First-principles data

- Li2 Mg1 S4 Sn1 (P2/m): PET-OMat-S (machine-learned potential) frequency of the lowest Γ-point optical mode (negative values denote imaginary frequencies) 82.39 cm⁻¹
- As1 Ca1 K1 (P4/nmm): DFT-r2SCAN mean atomic volume 33.4 Å³/atom
- BeCd2Zn5Te8 (R3m): DFT-HSE06 a-axis lattice constant 4.367 angstrom, cell length c 86.28 angstrom, density ρ 5.529 g/cm3, average nearest-neighbor distance 2.641 angstrom
- Pt2CuAl (P4/mmm): rev-vdW-DF2 mean density of states in a window of roughly ±0.2 eV centred on EF 0.183 states/eV per atom, avg. Fermi velocity vF 5.694 10⁵ m/s
- Ca1 Hf1 Sb1 (P4/nmm): DFT-PBEsol elastic stiffness constant C33 116.2 GPa, elastic stiffness constant C44 35.32 GPa, unscreened plasma energy averaged over polarisation directions 2.893 eV, ħω_p,ab 3.480 eV, (ρλ)_avg over directions 29.74 10⁻¹⁶ Ω m², resistivity–mean free path product in the basal plane 20.47 10⁻¹⁶ Ω m²
- As1 Cd4 P2 Rb1 (R-3m), +1.5% (0001) biaxial strain: PBEsol+D3(BJ) (remark: without LO-TO splitting) highest phonon wavenumber at q = 0 (without LO–TO splitting) 295 cm⁻¹
- Ag1 Al2 Au1 O4 (P-6m2), SL with (m, n) = (1, 1): PET-OMat-S (machine-learned potential) Hill shear modulus 70.82 GPa, Hill-averaged Young's modulus 185.5 GPa, maximum phonon frequency at Γ (simulation cell) 730.0 cm⁻¹, Voigt-Reuss-Hill Poisson ratio ν_VRH 0.310
- Mo2 N1 (P-31m): DFT-PBEsol mean atomic volume 12.0 Å³/atom; vs experimental value: Mo2 N1 (I41/amd): volume 11.76 Å³/atom (diffraction)
- LaPdSn2Si (I4mm): PBEsol+DMFT largest paramagnetic-state d-shell local moment at long times 0.014 Bohr magnetons, largest instantaneous d-shell moment m_inst 0.712 Bohr magnetons, effective mass enhancement 1.003
- Y3NiAg2 (P4/mmm): DFT-HSE06 mean density of states in a window of roughly ±0.2 eV centred on EF 0.624 states/eV per atom
- NbPd2 (Immm): DFT-r2SCAN mean density of states in a window of roughly ±0.2 eV centred on EF 0.589 states/eV per atom, avg. Fermi velocity vF 5.709 10⁵ m/s
- In2GaAs2Bi (Cm): PET-OMAD-S (machine-learned potential) (remark: metallic, and in good metals electrons carry most of the heat; the lattice part leaves out scattering by electrons, so may be too high) frequency of the lowest Γ-point optical mode (negative values denote imaginary frequencies) 34.22 cm⁻¹, κl,avg (300 K) 3.880 W/(m K), Tr(κL)/3 at 300 K with zero isotopic mass variance 3.885 W/(m K)